Computed values

the intermetallic Hf₄MnFe₃ (110) surface in P4/mmm, no. 123 (thickness t = 6.6 Å) was studied in r2SCAN, where its density of states within about 0.2 eV of the Fermi level equals 0.830 states/eV per atom, its spin polarisation near the Fermi level equals -36.95 % and its largest spin moment on one atom equals 3.538 μB.
the CN₃Ti₄ (010) surface in P2/c, no. 13 (thickness t = 12.0 Å) was studied in PBEsol, where its density of states within about 0.2 eV of the Fermi level equals 0.394 states/eV per atom.
Within MS-PBEl, the (110) surface of Ba3Ga4Si2 in C2/m (16.2 Å film) is found to have a density of states within about 0.2 eV of the Fermi level of 0.466 states/eV per atom.
The (11-20) surface plane of Ti₃CrN₄ (titanium chromium nitride) in R-3m, no. 166 (thickness t = 5.9 Å) was studied in r2SCAN, where its density of states within about 0.2 eV of the Fermi level equals 0.352 states/eV per atom, its spin polarisation near the Fermi level equals -6.55 % and its largest spin moment on one atom equals 3.176 μB.
Within HISS, the intermetallic Pd₆Al₅ (001) surface in Immm, no. 71 (thickness t = 19.3 Å) is found to have a density of states within about 0.2 eV of the Fermi level of 0.300 states/eV per atom.
The (10-11) surface of ZrTi6Sb6 in P6/mmm (8.6 Å film) was studied in r2SCAN, where its density of states within about 0.2 eV of the Fermi level equals 0.804 states/eV per atom.
The (11-20) surface plane of LaAl₂Ge₂ (lanthanum aluminum germanide) in P-3m1, no. 164 (thickness t = 6.4 Å) was studied in LDA, where its density of states within about 0.2 eV of the Fermi level equals 0.340 states/eV per atom.
Within PBEsol, the intermetallic SrMgAg₅ (100) surface in I-4m2, no. 119 (thickness t = 3.6 Å) is found to have a density of states within about 0.2 eV of the Fermi level of 0.381 states/eV per atom.
Within r2SCAN, intermetallic Ni₅CuAl₄ in P4/mmm, no. 123 (remark: doubtful) is found to have a density of states within about 0.2 eV of the Fermi level of 0.480 states/eV per atom.
the intermetallic V₄CrMn₃ (110) surface in P4/mmm, no. 123 (thickness t = 6.0 Å) was studied in PBEsol (remark: doubtful), where its density of states within about 0.2 eV of the Fermi level equals 1.138 states/eV per atom, its spin polarisation near the Fermi level equals -17.51 % and its largest spin moment on one atom equals 1.329 μB.
tolbachite (cupric chloride) in C2/m, no. 12 was studied in rev-vdW-DF2, where its density of states within about 0.2 eV of the Fermi level equals 0.429 states/eV per atom, its mean Fermi velocity equals 1.681 10⁵ m/s, its spin polarisation near the Fermi level equals -6.85 % and its largest spin moment on one atom equals 0.450 μB. In the lab, it shows an ordered moment of 0.5 μB (for Cu, at 2 K, by neutron diffraction, on a powder).
Within PBEsol, intermetallic Zr₂CoNi in P2₁/m, no. 11 is found to have a density of states within about 0.2 eV of the Fermi level of 0.838 states/eV per atom.
Within r2SCAN, the (11-20) surface plane of CaScCu₂Ge₂ (calcium scandium copper germanide) in P-3m1, no. 164 (thickness t = 8.4 Å) is found to have a density of states within about 0.2 eV of the Fermi level of 0.432 states/eV per atom.
A two-dimensional structure of PtS₄Se₂Ta₂ in C2/m, no. 12 (1-layer) was studied in v2-sregTM, where its density of states within about 0.2 eV of the Fermi level equals 0.164 states/eV per atom.
the intermetallic Ti₃Rh (001) surface in Cmcm, no. 63 (thickness t = 4.4 Å) was studied in r2SCAN+SOC, where its density of states within about 0.2 eV of the Fermi level equals 1.406 states/eV per atom.
Within optB88-vdW, the (100) surface of CaIrNiP2 in I-4m2 (9.9 Å film) is found to have a density of states within about 0.2 eV of the Fermi level of 0.547 states/eV per atom.